rhombohedral MoS2, Rh_Mo, 1 in 16 by r²SCAN+D3(BJ) -> unit-cell edge length a 3.184 angstrom, unit-cell parameter c 18.36 angstrom, ⟨d⟩ from the doped site to its 6 NNs 2.383 angstrom, relative variation of the volume per atom 0.337 %
Mo3VS6Se2 in P3m1, neutral O interstitial, 36-atom cell by HISS (remark: doubtful: the cells may differ in a second way, such as a distortion that only some of them made, so their differences needn't come from the stated change) -> total spin magnetic moment of the cell 3.128 μ_B, largest on-site spin moment 1.205 μ_B
MgZn5SeTe5 in P3m1, Au substituting for Mg, 1 in 4 by DFT (r2SCAN) -> unit-cell edge length a 4.308 angstrom, unit-cell parameter c 21.03 angstrom, ⟨d⟩ from the doped site to its 4 NNs 2.657 angstrom, relative variation of the volume per atom -0.308 %
RhPd4Ni4(110) in No. 139, 11.2 Å film by hybrid DFT (HSE06) -> calculated E_gap 0.0 eV
MnFeNiGa in No. 216 by HISS -> net magnetic moment μ 1.8 Bohr magnetons per atom [experimental value: saturation moment per atom = 0.8625 μB (5 K, SQUID magnetometry)]
TiSiO4 in No. 186, V_O^0 (site 1 of 2), 36-atom cell, from the pure elements by mBEEF (remark: doubtful: it includes the strain energy of another functional's geometry) -> defect formation energy 6.2 eV
FrRbMnF5 in No. 47, Co_Mn, 1 in 4 by hybrid DFT (HSE06) -> unit-cell edge length a 4.180 angstrom, lattice constant b 6.110 angstrom, unit-cell parameter c 6.730 angstrom, ⟨d⟩ from the doped site to its 4 NNs 1.895 angstrom, relative variation of the volume per atom -0.230 %
D03 Fe3Ga in Fm-3m by r²SCAN+rVV10 -> density of states within about 0.4 eV of the Fermi energy 0.745 states/eV per atom, spin polarization near the Fermi level -55.19 %, largest on-site spin moment 2.688 μ_B [experimental value: ordered moment = 1.7 μB (for Fe)]
Cu3Au-type Ni3Sn(111), 6.4 Å film by DFT (r2SCAN) -> E_surf 1.5 J/m2
La2Pd6Ga in No. 12 by MACE-MPA-0 (machine-learned potential) -> elastic-constant Debye temperature T_D 228.7 K
CoPtNiAl in No. 160 by EAM (force field) (remark: doubtful: it relaxed to a cell whose proportions differ from the given one's by over 8%) -> bulk modulus B_0 158 GPa
Pt4PdCu7 in P-3m1 by DFT-PBEsol -> density of states within about 0.4 eV of the Fermi energy 0.430 states/eV per atom